Computed values

Cs4Co3NiF12 (space group I4/mmm) | PBE+U | energy of formation -2.59 eV/atom
LiSrLaZr3O9 (space group P3m1) | DFT-PBE | energy of formation -3.18 eV/atom
ordered Sn0.5Si0.5O2 (space group Cmmm) | DFT (LDA) | energy of formation -2.43 eV/atom
VSbCl (space group P3m1) | PBE+D3(BJ) (remark: not the ground state) | energy of formation -0.45 eV/atom
SnGe2 (space group Pnnm) | DFT-PBE | energy of formation 0.28 eV/atom
Mg3Cd2ZnSe6 (space group P1), P1-ordered, unlike-pair fraction 50% | SevenNet-0+D3(BJ) (machine-learned potential) | energy of formation -0.91 eV/atom
ordered ZrS0.4Se1.6 (space group P-3m1) | PBE+D3(BJ) | energy of formation -1.42 eV/atom
BaSnTi2O6 (space group Amm2) | RPBE (remark: doubtful: it relaxed to a cell whose proportions differ from the given one's by over 8%) | energy of formation -2.52 eV/atom
Zr3TaS8 (space group P2/m) | DFT-PBE (remark: doubtful: it includes the strain energy of another functional's geometry) | energy of formation -1.45 eV/atom
Li6TiMn2F18 (space group P-3m1) | PBE+U | energy of formation -3.07 eV/atom
SrBiO3 (space group P21/c) | DFT-r2SCAN | energy of formation -2.03 eV/atom
NbMoV2O8 (space group Pmmm) | DFT-PBEsol (remark: doubtful: it includes the strain energy of another functional's geometry) | energy of formation -2.30 eV/atom
ordered NiAs0.5Sb0.5 (space group P-6m2) | PBE+D2 | energy of formation -0.22 eV/atom
Ta2Ir3Pt3B2 (space group P4mm) | DFT-r2SCAN | energy of formation -0.30 eV/atom
YNi2B2Ge (space group I4/mmm) | DFT-PBE (remark: doubtful: it includes the strain energy of another functional's geometry) | energy of formation -0.14 eV/atom
ordered Hf0.5Ti0.5O2 (space group P4/mmm) | SevenNet-0 (machine-learned potential) | energy of formation -3.17 eV/atom; vs observed: HfTiO4 (orthorhombic alpha-PbO2 type, disordered, Pbcn): formation enthalpy = -2034 kJ/mol (powder, 298 K, oxide-melt solution calorimetry with tabulated oxide enthalpies)